1. CuAu-ordered AlGaAs2 in P-4m2: GFN1-xTB (tight binding) elastic Debye temperature θ$_D$ 296.3 K
2. TiMo6 in P-1: DFT-r2SCAN length of lattice vector a 2.751 Å, lattice parameter b 4.439 Å, c 9.285 Å
3. orthorhombic HgZn$_3$S$_2$Se$_2$ in Amm2, no. 38: DFT-HSE06 computed width of the largest electronic gap close to E$_F$ 1.917 eV, computed occupied-unoccupied gap 1.917 eV
4. Bi$_3$SbTe$_6$, isolated sheet: DFT-PBE ionisation energy 5.28 eV
5. zinc-blende cadmium selenide, (110) slab, 8.6 Å film: DFT-PBEsol surface energy γ 0.34 J m-2
6. Hf5Zr in P-6m2, Sc substituting for Hf (site 2 of 3), 1 in 20: PET-MAD-S 1.6 (machine-learned potential) energy of substitution -0.09 eV
7. orthorhombic ThNi in Pnma, no. 62: PET-OMat-S (machine-learned potential) V/N 21.5 Å3/atom [experimental value: volume 21.61 Å³/atom (diffraction)]
8. sinoite (disilicon dinitride oxide), (010) slab, 11.1 Å film: HSE06@PBE computed minimum direct band gap 4.652 eV